Calculated properties

ordered Sc₀.₂₅Al₀.₇₅N in Cm, (10-1)-oriented surface; band alignment in G0W0 (on r2SCAN's bands) (remark: from the mean of two faces 1.8 eV apart); E_vac − E_VBM at the G0W0 level: 6.56 eV; electron affinity from one-shot GW: 1.11 eV
barium nickel germanide BaNi₂Ge in Pmmn; r2SCAN meta-GGA; bulk modulus: 66 GPa
Cu2HgSnS4 in I-42m; r2SCANh; calculated minimum direct energy gap: 0.59 eV; mass per unit volume: 5.61 g/cm^3; E_hull (compound itself excluded from the hull): -13 meV per atom; vs experimental value: optical gap = 0.9 eV (at an unstated temperature), density = 5.66 g/cm³ (tetragonal, X-ray density)
GdMo5O8 in P21/c; HSE06 hybrid DFT; calculated minimum direct energy gap: 0.49 eV
SiS₂ in P2₁/c; r2SCAN+rVV10; mass per unit volume: 2.09 g/cm^3; E_hull (compound itself excluded from the hull): -457 meV per atom; cohesion energy: 4.41 eV per atom; vs experimental value: SiS2 (Ibam): cohesive energy = 4.21 eV per atom (heats of formation); SiS2 (orthorhombic, Ibam): density = 2.04 g/cm³
zinc tantalum nitride Zn₂TaN₃ in Cmc2₁; a hybrid's calculation of manganese's light (HSE06 ΔSCF on r2SCAN+U's structure, scaled to measurement); Mn²⁺ emission energy: 1.376 eV
Ba-Sr-Ni compound BaSrNi in C2/m; r2SCAN meta-GGA; heat of formation: 0.00 eV per atom
barium hafnium titanium oxide Ba₈HfTi₇O₂₄ in I4mm; r2SCAN+U; mean atomic volume: 13.1 Å^3/atom
indium telluride In₃Te₂ in P-3m1; r2SCAN meta-GGA; heat of formation: -0.24 eV per atom
Ta-W compound TaW₄ in I4/m, (501)-oriented surface; r2SCAN meta-GGA; surface energy per unit area: 3.68 J/m^2
lead hafnium oxide PbHfO₃ in I4/m; r2SCAN meta-GGA; magnetization M: 0.00 μ_B/atom
Na-Tl-Bi compound NaTlBi₄ in Cmcm, (061)-oriented surface; r2SCAN+rVV10; work function φ: 3.76 eV